Calculated properties

1. Sb (Pm-3m): r²SCAN (remark: doubtful: the k-mesh, or the interpolation on it, may be too coarse) a 3.094 Å, calculated density 6.826 g/cc, avg. NN distance rNN 3.094 Å, shortest bond length from Sb to its first coordination sphere 3.094 Å, longest Sb bond length in the first coordination shell 3.094 Å [experiment: a = 3.16 Å (diffraction); Sb (R-3m): density 6.69 g/cm³ (300 K)]
2. monoclinic MnPS₃ (C2/m, no. 12), -0.75% uniaxial strain along [010]: rev-vdW-DF2 a 6.007 Å, lattice parameter b 10.32 Å, unit-cell edge length c 6.706 Å, calculated density 3.047 g/cc, avg. NN distance rNN 2.147 Å, shortest bond length from P to its first coordination sphere 2.042 Å [experiment: MnPS3 (monoclinic layered, C2/m): a = 6.077, b = 10.55, c = 6.805 Å (powder XRD, on the paper's own axes)]
3. cubic LiRhPtBi (F4̄3m, no. 216): PBEsol a 6.391 Å, calculated density 13.08 g/cc, avg. NN distance rNN 2.767 Å
4. orthorhombic Ti₂MnGaSi₃ (Cmcm, no. 63): PBE a 3.626 Å, lattice parameter b 30.79 Å, unit-cell edge length c 3.614 Å
5. monoclinic CuGaW₂O₈ (P2, no. 3), +1.5% biaxial strain in the (010) plane: PBE a 4.738 Å, lattice parameter b 5.645 Å, unit-cell edge length c 5.067 Å, calculated density 7.707 g/cc, avg. NN distance rNN 1.910 Å, shortest bond length from Ga to its first coordination sphere 2.002 Å
6. Cu6TeSe5 (P3m1): PBE a 4.041 Å, unit-cell edge length c 17.91 Å, calculated density 5.925 g/cc, avg. NN distance rNN 2.421 Å, shortest bond length from Cu to its first coordination sphere 2.377 Å, longest Cu bond length in the first coordination shell 2.539 Å
7. monoclinic PbNaAgSnSe₄ (C2, no. 5), at 2 GPa: PBE a 10.62 Å, lattice parameter b 7.560 Å, unit-cell edge length c 7.534 Å, calculated density 5.966 g/cc, avg. NN distance rNN 2.677 Å, average of the 8 shortest interatomic distances from the Pb site 3.339 Å
8. monoclinic La₂TaAsO₈ (Cm, no. 8), -3% biaxial strain in the (001) plane: PBEsol a 13.66 Å, lattice parameter b 3.789 Å, unit-cell edge length c 5.772 Å, calculated density 7.357 g/cc, avg. NN distance rNN 1.960 Å, shortest bond length from O to its first coordination sphere 1.777 Å
9. Al2Sn2O7 (C2/m): r²SCAN (remark: doubtful) a 7.098 Å
10. α-CaF₂: PBEsol a 5.412 Å, calculated density 3.271 g/cc, avg. NN distance rNN 2.344 Å [experiment: a = 5.45 Å, density 3.18 g/cm³ (natural)]
11. Hf2SnSiO8 (I-4m2), -4.5% biaxial strain in the (110) plane: r²SCAN a 6.720 Å, unit-cell edge length c 6.089 Å, calculated density 7.669 g/cc, avg. NN distance rNN 1.811 Å, shortest bond length from Sn to its first coordination sphere 1.883 Å, longest Sn bond length in the first coordination shell 1.883 Å
12. In4Te5S (Cm): r²SCAN a 7.678 Å, lattice parameter b 13.04 Å, unit-cell edge length c 7.652 Å, calculated density 5.209 g/cc, avg. NN distance rNN 2.679 Å, angle β between the conventional lattice vectors a and c 110.0 degrees
13. PtCo3SiS2 (R-3m), at 10 GPa: PBEsol a 4.803 Å, unit-cell edge length c 12.95 Å, calculated density 8.939 g/cc, avg. NN distance rNN 2.239 Å, shortest bond length from Co to its first coordination sphere 2.141 Å, longest Co bond length in the first coordination shell 2.141 Å
14. trigonal HfSiC₂ (P3m1, no. 156): PBE a 3.324 Å, unit-cell edge length c 16.63 Å, calculated density 7.221 g/cc, avg. NN distance rNN 1.993 Å
15. CsSnCl2Br (P4/mmm), +3% biaxial strain in the (001) plane: r²SCAN a 5.736 Å, unit-cell edge length c 5.808 Å, calculated density 3.497 g/cc, avg. NN distance rNN 3.113 Å, shortest bond length from Br to its first coordination sphere 2.904 Å, longest Br bond length in the first coordination shell 2.904 Å
16. hexagonal BaS (P6₃/mmc, no. 194), +2.4% uniaxial strain along [1-100]: PBEsol a 4.444 Å, unit-cell edge length c 7.654 Å, calculated density 4.372 g/cc, avg. NN distance rNN 3.179 Å, shortest bond length from S to its first coordination sphere 3.179 Å, longest S bond length in the first coordination shell 3.194 Å [experiment: unstrained BaS (Fm-3m): density 4.25 g/cm³]
17. tetragonal ordered Ba₀.₅Sr₀.₅ZrO₃ (P4/mmm, no. 123), +3.6% biaxial strain in the (001) plane: r²SCAN a 4.329 Å, unit-cell edge length c 8.224 Å, calculated density 5.424 g/cc, avg. NN distance rNN 2.281 Å, shortest bond length from Sr to its first coordination sphere 2.953 Å, longest Sr bond length in the first coordination shell 3.061 Å
18. hexagonal FeSe (P6₃/mmc, no. 194), no spin: PBEsol a 3.516 Å, unit-cell edge length c 5.142 Å, calculated density 8.135 g/cc, avg. NN distance rNN 2.403 Å [experiment: FeSe (NiAs type, P63/mmc): a = 3.617, c = 5.88 Å; FeSe (hexagonal, P63/mmc): density 6.7 g/cm³ (298 K)]
19. SC16 GaAs: r²SCAN a 6.963 Å, calculated density 5.693 g/cc, avg. NN distance rNN 2.415 Å, shortest bond length from As to its first coordination sphere 2.415 Å, longest As bond length in the first coordination shell 2.512 Å [experiment: GaAs (F-43m): density 5.32 g/cm³ (semi-insulating)]
20. tetragonal CuSn₃O₄ (P4mm, no. 99), +1% biaxial strain in the (001) plane: rev-vdW-DF2 a 3.883 Å, unit-cell edge length c 8.956 Å, calculated density 5.949 g/cc, avg. NN distance rNN 2.147 Å, shortest bond length from Sn to its first coordination sphere 2.247 Å, longest Sn bond length in the first coordination shell 2.269 Å
21. rhombohedral SrEu₂Au₂ (R3̄, no. 148): PBE+U a 9.627 Å, unit-cell edge length c 18.41 Å
22. rhombohedral ordered In₀.₅Al₀.₅ (R3̄m, no. 166), at 4 GPa: PBEsol a 3.097 Å, unit-cell edge length c 14.30 Å, calculated density 5.947 g/cc, avg. NN distance rNN 2.979 Å, shortest bond length from Al to its first coordination sphere 2.979 Å, longest Al bond length in the first coordination shell 3.097 Å
23. hexagonal ordered Mg₀.₅Zn₀.₅ (P6₃/mmc, no. 194), +2.4% uniaxial strain along [0001]: PBE a 5.271 Å, unit-cell edge length c 9.199 Å, calculated density 4.038 g/cc, avg. NN distance rNN 2.783 Å, shortest bond length from Zn to its first coordination sphere 2.568 Å, longest Zn bond length in the first coordination shell 2.779 Å
24. trigonal Ni₃Si₅As (P3m1, no. 156): PBEsol a 3.811 Å, unit-cell edge length c 9.789 Å, calculated density 5.278 g/cc, avg. NN distance rNN 2.325 Å